DFT results

PBEsol gives CaOBr (C2/m) (remark: doubtful: two programs disagree under PBEsol) a mean electron effective mass of 1.92 m_e. HSE12 predicts that CdPb3SSe3 (Imm2) (-0.5% (001) biaxial strain) has a calculated smallest direct gap of 1.737 eV. PBEsol gives infinite-layer NiLaO2 ((001)-plane biaxial strain: -2.4%, cell clamped out of plane) a net magnetic moment of 0.02 μB/atom. PBEsol predicts that AlPt2Ti2Sb (I-42d) has a bulk modulus of 151 GPa. PBEsol predicts that Zn5Se2Te3 (R3m) (remark: doubtful) has a static dielectric constant of 11.5. r2SCAN predicts that ScPbSnI7 (Cm) has a density of 5.123 g/cm³, a mean distance to the nearest neighbour of 3.028 Å, a lattice constant a of 14.91 Å, a lattice constant b of 4.292 Å, a lattice constant c of 13.50 Å and a β of the conventional cell of 109.1 °. r2SCAN-L gives Co2STe (P-4m2) a volume of 17.8 Å³/atom. r2SCAN gives AlInSc2N4 (Cmmm) (-2% (100) biaxial strain) a longest distance from Sc to its first shell of neighbours of 2.211 Å and a strain normal to the (100) plane of 1.033 %. r2SCAN gives Zn3Ca3S4Te2 (P3m1) a density of 3.485 g/cm³, a mean distance to the nearest neighbour of 2.535 Å, a lattice constant a of 4.171 Å, a lattice constant c of 22.13 Å and a mean distance from the Ca site to its 4 nearest neighbours of 2.830 Å. r2SCAN gives LaLiTe2 (R-3m) a calculated band gap of 1.51 eV. r2SCAN gives GaGe2Sb (I-42d) (4.5 GPa) a calculated smallest direct gap of 0.447 eV. HSE06 gives MoTiSi2C4 (P3m1) (4 GPa) a volume of 11.4 Å³/atom. SCAN gives CuVZr (Imma) a calculated band gap of 0.00 eV. PBEsol gives BiLiSr (P6_3/mmc) a volume of 28.6 Å³/atom. r2SCAN predicts that CuKSe (P-6m2) has a formation energy of -0.81 eV/atom. r2SCAN predicts that WY6O12 (R-3) (-1.2% [0001] uniaxial strain) has a volume of 13.4 Å³/atom. In experiments on unstrained WY6O12 (R-3), the volume is 13.45 Å³/atom (diffraction). rMGGAC predicts that NiIrSrBaO6 (F-43m) has a mean electron effective mass of 3.20 m_e. PBEsol gives Mn4Fe (I4/m) (remark: not the ground state; doubtful) a volume of 10.3 Å³/atom. HSE06 gives Ga8N5P3 (P3m1) a volume of 14.4 Å³/atom. PBEsol gives Ag3PO4 (trisilver phosphate) (P-3m1) (remark: doubtful: the gap is so narrow that the bands may be crossed or inverted) a calculated band gap of 0.04 eV. r2SCAN+D3(BJ) gives InBiS3 (Cmc2_1) a volume of 26.7 Å³/atom. LDA predicts that PbSn2C (I-42d) has an elastic Debye temperature of 263.1 K. PBEsol gives Pb4Se3Te (R-3m) a volume of 29.6 Å³/atom. PBEsol gives ZrMnCu2Se4 (Fmm2) a net magnetic moment of 0.00 μB/atom.